First-principles data

DFT-LDA predicts that matlockite ClFPb has a mean atomic volume of 18.9 Å³ per atom. In experiments on it, the volume is 20.31 Å³/atom (diffraction). GGA-PBE predicts that CCrNTi (space group Pmmm) (+1.2% biaxial strain in the (001) plane) has a computed energy band gap of 0.00 eV. GFN1-xTB (tight binding) gives HfSi3C4 (space group P3m1) (at 3 GPa) a mean atomic volume of 12.3 Å³ per atom. GGA-PBEsol gives Cu2GaAlO4 (space group P-3m1) a mean atomic volume of 10.4 Å³ per atom. r2SCAN meta-GGA gives HfTiSn2S8 (space group C2/m) (+3% shear strain between [100] and [010]) a computed direct band gap of 0.488 eV. DFT-LDA gives Al3As2Sb (space group Cm) (+1% biaxial strain in the (001) plane) (remark: doubtful) a mh* (harmonic average over directions) of 0.226 m0. GGA-PBEsol gives LiGaS2 (lithium thiogallate) (space group P-3m1) (-1.5% biaxial strain in the (0001) plane) a computed energy band gap of 1.27 eV. Experimentally, unstrained LiGaS2 (orthorhombic Pna21) has a band gap of 4.15 eV (single crystal, optical absorption). SevenNet-l3i5 (machine-learned potential) gives InNaO (space group P4/mmm) an incompressibility of 37 GPa. MACE-MPA-0 (machine-learned potential) predicts that WMo2AlN4 (space group Cm) (+1.5% biaxial strain in the (001) plane) has a mean atomic volume of 12.0 Å³ per atom. GGA-PBE gives CoSb6Te2 (space group P-62m) (on the lattice of CoAs6Te2) (remark: doubtful) an electronic density of states at the Fermi level N(EF) of 0.747 states/eV per atom. DFT-LDA predicts that CNbSiTi (space group R3m) has a formation energy of -0.68 eV per atom. PW91 gives C8NbSi7 (space group P3m1) a density of states within about 0.4 eV of the Fermi energy of 0.129 states/eV per atom. DFT-LDA gives In2N7Sc5 (space group C2/m) a computed direct band gap of 1.209 eV. PET-OMat-S+D3(BJ) (machine-learned potential) predicts that ZnWO4 (space group P2/c) (+1% biaxial strain in the (100) plane) has a mean atomic volume of 11.4 Å³ per atom. When unstrained ZnWO4 (P2/c) is measured, the volume is 11.07 Å³/atom (293 K, diffraction). PBE+U gives Gd3Rh3Zn8 (space group Immm) a magnetic moment per atom of 1.56 Bohr magnetons per atom. GGA-PBEsol predicts that AsGeO3 (space group Fm-3m) (on the lattice of PbAsO3) has a mean NN distance of 2.082 Å and an average of the 12 shortest interatomic distances from the Ge site of 2.799 Å. MACE-MPA-0 (machine-learned potential) predicts that M-yttrium tantalate has a formation energy of -3.43 eV per atom. In experiments on YTaO4 (C2/c), the formation enthalpy is -2067 kJ/mol (powder, 298 K, oxide melt solution calorimetry). GGA-PBEsol predicts that FeMnNiPt (space group Pmmm) (+3% uniaxial strain along [001], other dimensions held) (remark: doubtful) has an E(ε) − E(0) of 10.43 meV atom⁻¹. DFT-LDA gives ordered In0.5Ga0.5Se (space group P-6m2) a mean atomic volume of 25.5 Å³ per atom. GGA-PBEsol gives Nb2O5 (niobium pentoxide) (space group Pmmn) an incompressibility of 163 GPa. TPSS gives CaO6Sn2Sr (space group P4/mmm) (at 6 GPa) an average electron effective mass of 0.24 m0. GGA-PBEsol predicts that AgIn (space group Pm) (+1.6% biaxial strain in the (001) plane) has a mean atomic volume of 20.2 Å³ per atom. GGA-PBE predicts that wurtzite boron nitride has a computed direct band gap of 8.243 eV. Experimentally, BN (hexagonal (h-BN), P63/mmc) has a smallest direct gap of 6.4 eV (film, 300 K, photocurrent spectroscopy). GGA-PBEsol predicts that NbO8Ta2V (space group Cmm2) (+2% biaxial strain in the (001) plane, other dimensions held) has a magnetic moment per atom of 0.27 Bohr magnetons per atom. GFN1-xTB (tight binding) gives PbSe (space group Cmcm) (+2.4% uniaxial strain along [100], other dimensions held) (remark: doubtful: it relaxed to a cell whose proportions differ from the given one's by over 8%; without LO-TO splitting) a maximum zone-center phonon frequency (no LO-TO splitting) of 187 cm⁻¹. GGA-PBE predicts that Bi8Dy4Ni3 (space group P-4m2) has a mean atomic volume of 25.7 Å³ per atom. DFT-LDA gives 4H-ZnS (space group P63mc) (+1.5% biaxial strain in the (0001) plane, other dimensions held) a mh* (harmonic average over directions) of 0.380 m0 and an average in-plane stress (tensile positive) of 2.889 GPa. Measurements on unstrained ZnS (phase not stated) find a hole mass of 0.58 m_e (300 K, zincblende and wurtzite not distinguished). GGA-PBE predicts that a two-dimensional structure of CrBr3 (chromium tribromide) (+1.5% biaxial strain in its plane) has a largest single-site spin moment (m_max) of 2.787 μ_B, an E(ε) − E(0) of 1.972 meV atom⁻¹ and a mean normal membrane stress (tension positive) of 0.566 N/m. rev-vdW-DF2 gives Sc2Ge3Te6 (space group R3m) (-1% biaxial strain in the (0001) plane) a density of states within about 0.4 eV of the Fermi energy of 0.231 states/eV per atom, an E(ε) − E(0) of 1.387 meV atom⁻¹ and an average in-plane stress (tensile positive) of -0.807 GPa. r2SCAN meta-GGA gives BiFeLa2O6 (space group R-3) (+1.6% uniaxial strain along [1-100]) a mean atomic volume of 14.5 Å³ per atom. GW (G₀W₀@PBE) gives wurtzite silicon carbide (started as wurtzite) a computed energy band gap of 3.08 eV. As measured, it has a band gap of 3.3 eV (2H). GGA-PBEsol predicts that ordered Hf0.5Zr0.5O2 (space group P2_1/m) (+2% biaxial strain in the (001) plane, other dimensions held) has an E(ε) − E(0) of 9.971 meV atom⁻¹ and an average in-plane stress (tensile positive) of 7.340 GPa.